Calculated properties

Within r2SCAN+rVV10, CaHSI (space group P6₃mc) is found to have an energy of formation of -1.37 eV per atom.
YCrB₄ (space group Pbam) (no spin) was studied in DFT-r2SCAN, where its volume equals 9.7 Å³ per atom. Experiment gives YCrB4 (Pbam) a volume of 9.87 Å³/atom (diffraction).
Within r2SCAN+rVV10, K₂CuInP₂ (space group Ibam) (remark: the crystal is unstable) is found to have an energy given off on taking up O2 of 9.66 eV per molecule.
PdPtAl (space group Pnma) was studied in DFT-r2SCAN, where its density equals 12.58 g/cm³, its energy above competing phases equals -29 meV/atom, its cohesive energy equals 5.36 eV/atom and its states at Fermi level equals 0.43 per eV per atom.
BaGaGe (space group P6̄m2) was studied in DFT-r2SCAN, where its net moment equals 0.00 μB per atom.
Within DFT-r2SCAN, Mn₃RhPt₄ (space group Cmmm) is found to have a volume of 14.6 Å³ per atom.
Within DFT-r2SCAN, Li₂FeC (space group P6/mmm) is found to have an energy of formation of 0.27 eV per atom.
Within DFT-PBE, Sc₂MnGa₆ (space group Fm3̄m) is found to have a largest atomic moment of 2.20 μB, a magnetisation of 0.16 T, a size of the spin polarisation at Fermi level of 2 % and a lead of parallel spins over the best other order of 95 meV per magnetic atom.